Computed values

* Al6P5As (space group C222), uniaxial strain ∥ [010]: +1.6%: HSE06 calculated band gap 2.14 eV
* Ag2Zn2In2TeSe5 (space group P1): HSE06 volume 27.4 Å³ per atom
* CaMg3P2N6 (space group P1): PBEsol bulk modulus 148 GPa
* Cd3Mn3Se4Te2 (space group P3m1), on the lattice of Mg3Mn3Se4Te2: r2SCAN largest spin moment on one atom 4.503 μB
* SrCa2P2 (space group P-3m1): PBEsol static dielectric constant 14.6
* Pt5GaP (space group P4/mmm), cell parameters taken from Pt5SnP: PBEsol density of states within about 0.2 eV of the Fermi level 0.189 states/eV per atom
* WO3 (space group Pbcn), at 3 GPa: r2SCAN volume 12.8 Å³ per atom; vs measured: WO3 (P21/c) at ambient pressure: volume = 13.24 Å³/atom (diffraction)
* VWIrNi (space group Pmmm): HSE06 volume 13.2 Å³ per atom
* KSrSb (space group P4/nmm): HSE06+BSE median energy of the optical transitions 2.995 eV
* Ti2WMoS2Se6 (space group Pmm2): HSE06+D3(BJ) density of states within about 0.4 eV of the Fermi level 0.273 states/eV per atom
* Sr2PbO4-type cadmium stannate: r2SCAN+D3(BJ)-ATM calculated smallest direct gap 1.179 eV
* ZrMoS3Te (space group P3m1): r2SCAN+rVV10 density 5.143 g/cm³, mean distance to the nearest neighbour 2.548 Å, lattice constant a 3.510 Å, lattice constant c 12.44 Å, mean distance from the Mo site to its 6 nearest neighbours 2.466 Å
* TiW2Co (space group Imm2): MACE-MPA-0 (machine-learned potential) formation energy 0.04 eV per atom
* TaTiC2 (space group P4/mmm): PBEsol+DMFT calculated band gap 0.00 eV
* Si4C3Ge (space group Pmm2), at 12 GPa: r2SCAN volume 11.6 Å³ per atom
* WCr2 (space group Fd-3m): r2SCAN (remark: without LO-TO splitting) highest zone-center phonon 437 cm⁻¹
* BeAl2SiN4 (space group I-42m): PET-OMat-S (machine-learned potential) bulk modulus 204 GPa
* Ti3ZnAl2 (space group Cmmm): PBEsol density of states within about 0.2 eV of the Fermi level 0.917 states/eV per atom, shear modulus (Hill average) 59.17 GPa, Young's modulus (Hill average) 152.5 GPa, Drude plasma energy (mean over directions) 4.271 eV, resistivity times mean free path, ρλ (mean over directions) 9.898 10⁻¹⁶ Ω m², Poisson's ratio (Hill average) 0.289
* Ca2RhCuGa (space group Imm2): r2SCAN lattice constant a 4.174 Å, lattice constant b 9.017 Å, lattice constant c 5.452 Å, density 5.121 g/cm³, mean distance to the nearest neighbour 2.713 Å
* MnHgCl2 (space group C2/m): SOGGA largest spin moment on one atom 4.363 μB
* cubic perovskite BaMoO3 (space group Pm-3m), +1% uniaxial strain along [001]: PBEsol lowest optical phonon at the zone centre (negative if imaginary) 137.1 cm⁻¹
* Ba2MgS2Cl2 (space group I4/mmm): PBEsol elastic constant C33 75.52 GPa, elastic constant C44 11.03 GPa, highest zone-centre vibration of the computed cell 387.3 cm⁻¹, Poisson's ratio (Hill average) 0.302, longitudinal speed of sound in a polycrystal 4.200 km/s, transverse speed of sound in a polycrystal 2.239 km/s
* Sc2InYN4 (space group Cmmm): r2SCAN lowest optical phonon at the zone centre (negative if imaginary) 123.2 cm⁻¹
* NiSiO3 (nickel metasilicate) (space group R-3): HSE06 (remark: without LO-TO splitting) highest zone-center phonon 802 cm⁻¹
* HgPbZn3S3Te2 (space group Cm): optPBE-vdW formation energy -0.48 eV per atom
* Y2PtAu (space group Amm2), cell parameters taken from Y2PtCu: BEEF-vdW density of states within about 0.2 eV of the Fermi level 0.628 states/eV per atom, mean Fermi velocity 4.393 10⁵ m/s
* CsCl-type RuSi (space group Pm-3m): RPA@r2SCAN formation energy -0.58 eV per atom; vs measured: RuSi (phase not stated): formation enthalpy = -67 kJ/mol (298 K)
* KAgAl2S4 (space group I-42m): HSE06 formation energy -1.04 eV per atom
* Pd5Ag2Cu (space group I4/mmm): SevenNet-0 (machine-learned potential) (remark: without LO-TO splitting) highest zone-center phonon 202 cm⁻¹
* MgZn2SSe2 (space group Cm), cell parameters taken from CdZn2SSe2: r2SCAN mean distance to the nearest neighbour 2.426 Å, mean distance from the Mg site to its 4 nearest neighbours 2.554 Å
* CoCuPt8 (space group Cmmm): PBEsol formation energy -0.02 eV per atom
* BaIn2Ga2 (space group I4/mmm), at 2 GPa: PET-OMat-S (machine-learned potential) lowest optical phonon at the zone centre (negative if imaginary) 53.89 cm⁻¹